DFT results

| crystal | space group | system | theory | remark | result | experiment |
|---|---|---|---|---|---|---|
| tetragonal Mg2Co3O5 | I-4m2 | - | TPSS | - | electronic density of states near the Fermi level (within about 0.2 eV) 0.370 states/eV per atom; spin polarization around the Fermi energy 8.42 %; largest on-site spin moment 2.363 μB | - |
| rutile (titanium dioxide) | - | biaxial ε∥ = -1.5%, (001) plane | PET-OMat-S (machine-learned potential) | - | V/N 10.5 Å3/atom | unstrained TiO2 (P42/mnm): volume = 10.41 Å³/atom (diffraction) |
| wurtzite cadmium selenide | P6_3mc | - | Stillinger-Weber (force field) | - | single-crystal elastic constant C44 28.93 GPa; Poisson's ratio (Hill) 0.255; vL (polycrystal) 4.074 km/s; transverse sound velocity vt of the polycrystalline aggregate 2.335 km/s; ΘD (elastic) 255.3 K | C44 = 13.2 GPa (at room temperature, on a single crystal), Poisson's ratio = 0.37, longitudinal speed of sound = 3.57 km/s (single crystal, low temperature, resonant Brillouin scattering), transverse speed of sound = 1.622 km/s (polycrystal, 295 K, ultrasonic pulse-echo), Debye temperature = 181 K |
| rhombohedral In5NAs4 | R3m | - | GGA-PBEsol | - | electronic density of states near the Fermi level (within about 0.2 eV) 0.095 states/eV per atom | - |
| hexagonal Ni3V2Sb4 | P6_3/mmc | - | GGA-PBE | - | formation enthalpy -0.15 eV/atom | - |
| NiWO4 | P2/c | -3% biaxial strain in the (100) plane | GGA-PBEsol | - | theoretical energy gap 0.28 eV | NiWO4 (P2/c): optical gap = 3.0 eV (from a Tauc plot that assumes an indirect gap, at room temperature, by optical absorption, on a platelet of compacted powder) |
| ZnO | - | sheet, +3% biaxial strain in its plane | HSE06@PBE | - | theoretical energy gap 2.33 eV | - |
| rhombohedral Li4PCl | R-3m | - | GGA-PBEsol | - | V/N 17.8 Å3/atom | - |
| cubic perovskite potassium germanium iodide | - | - | r2SCAN+D3(BJ) | - | harmonic average of the effective mass of holes over crystal directions 0.036 m₀ | - |
| Ga2AlAs3 | P3m1 | -1.2% biaxial strain in the (0001) plane | PW91 | - | me* 0.07 m₀ | - |
| trigonal BaAuInAs2 | P3m1 | - | GGA-PBEsol | doubtful | shear modulus (VRH average) 17.02 GPa; Young's modulus E in the Hill approximation 46.09 GPa; single-crystal elastic constant C11 113.7 GPa; single-crystal elastic constant C12 45.79 GPa; single-crystal elastic constant C13 26.51 GPa; single-crystal elastic constant C33 69.83 GPa | - |
| ScGaO3 | C2/m | - | GGA-PBE | - | me* 0.45 m₀ | - |
| trigonal ordered ZnS0.625Se0.375 | P3m1 | - | GGA-PBEsol | - | me* 0.14 m₀ | - |
| orthorhombic V3Mn | Cmmm | - | GGA-PBE | - | unit-cell parameter a 2.926 Å; b lattice parameter 4.242 Å; unit-cell edge length c 8.142 Å; crystal density 6.828 g/cm^3; average nearest-neighbor distance 2.461 Å; shortest center-to-vertex distance in the Mn coordination polyhedron 2.423 Å | - |
| cubic lithium oxide | Pn-3m | - | HSEsol | - | theoretical energy gap 4.14 eV | Li2O (Fm-3m): band gap = 8.0 eV (single crystal) |
| orthorhombic Nb7MoN8 | Pmm2 | - | r²SCAN | - | unit-cell parameter a 2.959 Å; b lattice parameter 11.17 Å; unit-cell edge length c 5.118 Å; crystal density 8.422 g/cm^3; average nearest-neighbor distance 2.195 Å; shortest center-to-vertex distance in the N coordination polyhedron 2.177 Å | - |
| tetragonal Er2FeGa8 | P4/mmm | - | GGA-PBE | - | V/N 18.0 Å3/atom | - |
| orthorhombic Ga3AsSb2 | Imm2 | +0.5% [010] uniaxial strain | GGA-PBE | - | unit-cell parameter a 4.294 Å; b lattice parameter 12.93 Å; unit-cell edge length c 6.038 Å; crystal density 5.228 g/cm^3; average nearest-neighbor distance 2.566 Å; shortest center-to-vertex distance in the Ga coordination polyhedron 2.502 Å | - |
| rhombohedral LaB3C3 | R3m | - | r²SCAN | - | V/N 10.0 Å3/atom | - |
| trigonal Sc2Al3BN6 | P3m1 | - | GGA-PBE | - | formation enthalpy -1.15 eV/atom | - |
| rhombohedral Y2NP | R-3m | -1.6% [1-100] uniaxial strain | GGA-PBEsol | - | electronic density of states near the Fermi level (within about 0.2 eV) 0.146 states/eV per atom; elastic strain energy 2.278 meV per atom; longitudinal stress in uniaxial tension (+) or compression (−) -2.505 GPa | - |
| trigonal WHfS2Se2 | P3m1 | in the WMoS2Se2 lattice | DFT-LDA | - | electronic density of states near the Fermi level (within about 0.2 eV) 0.288 states/eV per atom | - |
| Au4VO4 | I-42m | - | PET-OMat-S (machine-learned potential) | - | B0 93 GPa | - |
| orthorhombic Ge2CO6 | C222 | in the Si2CO6 lattice | PW91 | - | me* 0.52 m₀ | - |
| GeBi2Sb2S7 | P3m1 | - | LDA (VWN) | - | theoretical lowest direct bandgap 0.394 eV | - |
| hexagonal niobium diboride | - | biaxial ε∥ = +2.4%, (0001) plane | GGA-PBEsol | - | unit-cell parameter a 3.170 Å; unit-cell edge length c 3.227 Å; crystal density 6.769 g/cm^3; average nearest-neighbor distance 2.034 Å; shortest center-to-vertex distance in the B coordination polyhedron 1.830 Å; longest B–X distance (X = first-shell neighbor) 1.830 Å | unstrained NbB2 (hexagonal, P6/mmm): density = 6.98 g/cm³; unstrained NbB2 (ε, AlB2 type, P6/mmm): a = 3.089, c = 3.3 Å |
| tetragonal ordered MgS0.5Se0.5 | P4/mmm | - | GGA-PBEsol | - | harmonic average of the effective mass of holes over crystal directions 0.406 m₀ | - |
| rhombohedral GeSb2S4 | R-3m | - | SevenNet-l3i5 (machine-learned potential) | - | shear modulus (VRH average) 10.77 GPa; Young's modulus E in the Hill approximation 28.58 GPa; single-crystal elastic constant C11 83.49 GPa; single-crystal elastic constant C12 40.70 GPa; single-crystal elastic constant C13 8.90 GPa; single-crystal elastic constant C33 23.85 GPa | - |
| rhombohedral ordered LiTa0.5Nb0.5O3 | R-3 | biaxial ε∥ = -1.2%, (0001) plane | GGA-PBEsol | - | unit-cell parameter a 5.100 Å; unit-cell edge length c 13.85 Å; crystal density 6.130 g/cm^3; average nearest-neighbor distance 1.961 Å; shortest center-to-vertex distance in the Nb coordination polyhedron 1.976 Å; longest Nb–X distance (X = first-shell neighbor) 1.976 Å | - |
| monoclinic TiRuO3 | Cc | - | r2SCANh | - | theoretical lowest direct bandgap 1.657 eV | - |
| trigonal LaGaAlSb3 | P3m1 | - | PBE+D3(BJ) | - | harmonic average of the effective mass of holes over crystal directions 0.179 m₀ | - |
| PbBeS2 | R-3m | - | GGA-PBE | - | V/N 18.8 Å3/atom | - |